Computed values

Q: What does PBEsol give for TiB (Pnma) (+0.8% biaxial strain in the (001) plane)?
A: The lattice parameter a is 6.109 Å, the lattice parameter b is 3.058 Å, the lattice parameter c is 4.514 Å, the theoretical density is 4.621 g/cm³, the average nearest-neighbor distance is 2.080 Å and the shortest bond length from Ti to its first coordination sphere is 2.344 Å.
Experiment gives TiB (Pnma) a = 6.14, b = 3.06, c = 4.57 Å (polycrystal, Debye-Scherrer X-ray powder diffraction, on the paper's own axes). Experiment gives unstrained TiB (Pnma) a density of 4.52 g/cm³.

Task: estimate the PBE result for Cu2 O3 Sr1 (Cmmm) (biaxially strained by -2% in the (001) plane).
Answer: lattice parameter a 3.901 Å, lattice parameter b 11.35 Å, lattice parameter c 3.612 Å, theoretical density 5.457 g/cm³, average nearest-neighbor distance 2.006 Å and shortest bond length from Cu to its first coordination sphere 1.874 Å
As measured, Cu2 O3 Sr1 (Cmmm) has a = 3.93 Å (290 K, powder X-ray diffraction, on the paper's own axes).

Q: What does rev-vdW-DF2 give for As1 F1 Pt1 (P3m1) (under 2 GPa)?
A: The lattice parameter a is 3.433 Å, the lattice parameter c is 4.764 Å, the theoretical density is 9.868 g/cm³, the average nearest-neighbor distance is 2.407 Å and the mean bond length between the As site and its 3 nearest neighbours is 2.421 Å.

Task: estimate the PBEsol result for monoclinic tungsten diphosphide.
Answer: lattice parameter a 8.467 Å, lattice parameter b 3.151 Å, lattice parameter c 7.452 Å, theoretical density 9.407 g/cm³, average nearest-neighbor distance 2.381 Å and lattice angle β of the conventional cell 119.2 degrees
Experimentally, it has a = 8.49, b = 3.162, c = 7.456 Å (alpha, monoclinic OsGe2-type, single crystal, single-crystal X-ray diffraction, on the paper's own axes) and a density of 9.3 g/cm³ (α).

Q: What does PBEsol give for Al2 As2 Ga1 P1 (P3m1) (uniaxial strain ∥ [0001]: -1%)?
A: The lattice parameter a is 3.972 Å, the lattice parameter c is 9.601 Å, the theoretical density is 3.854 g/cm³, the average nearest-neighbor distance is 2.406 Å, the shortest bond length from Al to its first coordination sphere is 2.363 Å and the largest Al–ligand distance in the first coordination shell is 2.445 Å.

Q: What does PBE give for MnS (P63/mmc) (at 9 GPa)?
A: The lattice parameter a is 3.271 Å, the lattice parameter c is 5.665 Å, the theoretical density is 5.502 g/cm³, the average nearest-neighbor distance is 2.361 Å, the shortest bond length from Mn to its first coordination sphere is 2.361 Å and the largest Mn–ligand distance in the first coordination shell is 2.361 Å.
Experiment gives MnS (Fm-3m) at ambient pressure a density of 3990 kg/m³, or 3.99 g/cm³ (298 K).

Q: What does PBE give for Al1 N3 Sc2 (P-3m1)?
A: The lattice parameter a is 3.105 Å, the lattice parameter c is 7.554 Å, the theoretical density is 4.184 g/cm³ and the average nearest-neighbor distance is 2.174 Å.

Q: What does PBEsol give for AuNiO2 (P63/mmc)?
A: The lattice parameter a is 2.924 Å, the lattice parameter c is 12.05 Å, the theoretical density is 10.71 g/cm³, the average nearest-neighbor distance is 1.970 Å, the shortest bond length from Au to its first coordination sphere is 2.047 Å and the largest Au–ligand distance in the first coordination shell is 2.047 Å.

Q: What does PBE give for Cu1 La3 Ni2 Zn12 (P-62m)?
A: The lattice parameter a is 9.451 Å and the lattice parameter c is 4.185 Å.

Q: What does PBEsol give for In2 O5 Zn2 (P63/mmc) (biaxially strained by +2% in the (0001) plane)?
A: The lattice parameter a is 3.504 Å, the lattice parameter c is 22.39 Å, the theoretical density is 6.143 g/cm³, the average nearest-neighbor distance is 2.031 Å, the shortest bond length from O to its first coordination sphere is 1.955 Å and the largest O–ligand distance in the first coordination shell is 2.160 Å.
In the lab, unstrained In2 O5 Zn2 ((1,2)-type, P63/mmc) shows a = 3.376, c = 23.15 Å.

Task: estimate the PBEsol result for TiNbCN (R3m).
Answer: lattice parameter a 3.059 Å, lattice parameter c 15.11 Å, theoretical density 6.787 g/cm³ and average nearest-neighbor distance 2.145 Å

Task: estimate the PBE+U result for F16 Mg3 Ni1 Sr4 (Cm).
Answer: lattice parameter a 18.57 Å, lattice parameter b 3.988 Å, lattice parameter c 11.38 Å and lattice angle β of the conventional cell 127.6 degrees

Task: estimate the LDA result for C1 Te1 Zn3 (Pmmm) (under 16 GPa).
Answer: lattice parameter a 3.146 Å, lattice parameter b 3.718 Å, lattice parameter c 6.138 Å, theoretical density 7.766 g/cm³, average nearest-neighbor distance 2.071 Å and shortest bond length from Te to its first coordination sphere 2.577 Å

Q: What does PBEsol give for B4 Fe3 Ni1 (Imm2) (biaxially strained by +2.4% in the (010) plane)?
A: The lattice parameter a is 2.982 Å, the lattice parameter b is 2.843 Å, the lattice parameter c is 15.02 Å, the theoretical density is 7.031 g/cm³, the average nearest-neighbor distance is 1.969 Å and the shortest bond length from Ni to its first coordination sphere is 2.123 Å.

Q: What does PBEsol give for HfTi3C2N2 (Pmm2)?
A: The lattice parameter a is 3.074 Å, the lattice parameter b is 4.318 Å, the lattice parameter c is 6.158 Å, the theoretical density is 7.601 g/cm³ and the average nearest-neighbor distance is 2.139 Å.

Q: What does r2SCAN give for Cl6 Cs1 Rb1 Sr2 (Amm2) (biaxially strained by +0.5% in the (001) plane)?
A: The lattice parameter a is 10.87 Å, the lattice parameter b is 4.350 Å, the lattice parameter c is 14.10 Å, the theoretical density is 3.020 g/cm³, the average nearest-neighbor distance is 2.987 Å and the shortest bond length from Sr to its first coordination sphere is 2.857 Å.

Q: What does PBEsol give for O4 Si1 Sn1 (P2) (biaxially strained by -0.8% in the (100) plane)?
A: The lattice parameter a is 5.760 Å, the lattice parameter b is 5.234 Å, the lattice parameter c is 8.328 Å, the theoretical density is 4.221 g/cm³, the average nearest-neighbor distance is 1.725 Å and the shortest bond length from Si to its first coordination sphere is 1.636 Å.

Q: What does PBE give for Co1 Ge2 Ni3 Si2 (Pm)?
A: The lattice parameter a is 5.311 Å, the lattice parameter b is 3.315 Å, the lattice parameter c is 5.837 Å, the theoretical density is 7.053 g/cm³, the average nearest-neighbor distance is 2.313 Å and the lattice angle β of the conventional cell is 90.17 degrees.

Task: estimate the r2SCAN result for Cd6 S1 Se1 Te4 (P3) (uniaxial strain ∥ [1-100]: -2.4%).
Answer: lattice parameter a 7.681 Å, lattice parameter c 7.413 Å, theoretical density 5.585 g/cm³, average nearest-neighbor distance 2.682 Å, shortest bond length from S to its first coordination sphere 2.551 Å and largest S–ligand distance in the first coordination shell 2.595 Å

Q: What does PBE+D3(BJ) give for S (sulphur) (P3121) (biaxially strained by +2.25% in the (0001) plane)?
A: The lattice parameter a is 4.424 Å, the lattice parameter c is 4.395 Å, the theoretical density is 2.144 g/cm³, the average nearest-neighbor distance is 2.075 Å, the shortest bond length from S to its first coordination sphere is 2.075 Å and the largest S–ligand distance in the first coordination shell is 2.075 Å.
In the lab, unstrained S (Fddd) shows a density of 2.05 g/cm³ (298 K, average of listed range).

Q: What does PBE give for Mn1 Ni5 Pt6 (P4/mmm) (biaxially strained by -1% in the (001) plane)?
A: The lattice parameter a is 2.711 Å, the lattice parameter c is 22.12 Å, the theoretical density is 15.52 g/cm³, the average nearest-neighbor distance is 2.653 Å, the shortest bond length from Mn to its first coordination sphere is 2.711 Å and the largest Mn–ligand distance in the first coordination shell is 2.711 Å.

Q: What does PBEsol give for Ba2 O6 Ta1 Ti1 (P4/mmm)?
A: The lattice parameter a is 4.033 Å, the lattice parameter c is 8.074 Å, the theoretical density is 7.581 g/cm³, the average nearest-neighbor distance is 2.165 Å, the shortest bond length from Ta to its first coordination sphere is 2.002 Å and the largest Ta–ligand distance in the first coordination shell is 2.016 Å.

Q: What does PBEsol give for Mo1 O12 W3 (P4/mmm) (biaxially strained by +1% in the (001) plane)?
A: The lattice parameter a is 7.682 Å, the lattice parameter c is 3.798 Å, the theoretical density is 6.221 g/cm³, the average nearest-neighbor distance is 1.908 Å, the shortest bond length from W to its first coordination sphere is 1.899 Å and the largest W–ligand distance in the first coordination shell is 1.925 Å.

Task: estimate the PBE result for K3TaNb2O9 (P4mm).
Answer: lattice parameter a 4.006 Å, lattice parameter c 12.41 Å, theoretical density 5.234 g/cm³ and average nearest-neighbor distance 2.112 Å

Q: What does PBEsol give for Pr2O3 (praseodymium sesquioxide) (P-3m1)?
A: The lattice parameter a is 3.780 Å, the lattice parameter c is 5.858 Å, the theoretical density is 7.554 g/cm³, the average nearest-neighbor distance is 2.342 Å, the shortest bond length from Pr to its first coordination sphere is 2.277 Å and the largest Pr–ligand distance in the first coordination shell is 2.604 Å.
Experimentally, it has a = 3.85, c = 6 Å (powder X-ray diffraction) and a density of 7.07 g/cm³ (hexagonal).

Task: estimate the PBE result for Ag2 Br1 I1 (P4/nmm).
Answer: lattice parameter a 4.278 Å, lattice parameter c 11.87 Å, theoretical density 6.458 g/cm³ and average nearest-neighbor distance 2.877 Å

Task: estimate the PBEsol result for InGeSbTe4 (I-4m2) (at 6 GPa).
Answer: lattice parameter a 5.798 Å, lattice parameter c 11.30 Å, theoretical density 7.168 g/cm³, average nearest-neighbor distance 2.845 Å, shortest bond length from Sb to its first coordination sphere 2.899 Å and largest Sb–ligand distance in the first coordination shell 3.009 Å
When InGeSbTe4 (trigonal) at ambient pressure is measured, the density is 6.4722 g/cm³ (X-ray density from lattice parameters).

Task: estimate the PBE result for Ge3 Se1 Sn1 Te3 (Cm) (biaxially strained by -2% in the (001) plane).
Answer: lattice parameter a 13.92 Å, lattice parameter b 4.147 Å, lattice parameter c 7.793 Å, theoretical density 6.034 g/cm³, average nearest-neighbor distance 2.794 Å and shortest bond length from Te to its first coordination sphere 2.812 Å

Task: estimate the PBEsol result for Co2 In5 Zr4 (P2/m) (biaxially strained by -1.5% in the (001) plane).
Answer: lattice parameter a 7.322 Å, lattice parameter b 3.205 Å, lattice parameter c 9.062 Å, theoretical density 8.284 g/cm³, average nearest-neighbor distance 2.679 Å and shortest bond length from In to its first coordination sphere 2.778 Å

Task: estimate the PBEsol result for Ge1 Nb2 Si3 Ta2 (Pm) (biaxially strained by -0.75% in the (001) plane).
Answer: lattice parameter a 4.882 Å, lattice parameter b 3.204 Å, lattice parameter c 8.071 Å, theoretical density 9.268 g/cm³, average nearest-neighbor distance 2.652 Å and shortest bond length from Ta to its first coordination sphere 2.641 Å

Task: estimate the PBEsol result for HfNi2Si2 (I4/mmm).
Answer: lattice parameter a 3.711 Å, lattice parameter c 9.604 Å, theoretical density 8.840 g/cm³, average nearest-neighbor distance 2.365 Å, shortest bond length from Hf to its first coordination sphere 2.863 Å and largest Hf–ligand distance in the first coordination shell 3.034 Å

Task: estimate the PBE result for SrGeO3 (strontium germanate) (R32) (under 5 GPa).
Answer: lattice parameter a 5.693 Å, lattice parameter c 13.55 Å, theoretical density 5.454 g/cm³, average nearest-neighbor distance 2.032 Å, shortest bond length from O to its first coordination sphere 1.944 Å and largest O–ligand distance in the first coordination shell 2.005 Å
As measured, SrGeO3 (triclinic, P-1) at ambient pressure has a density of 4.47 g/cm³ (direct density measurement).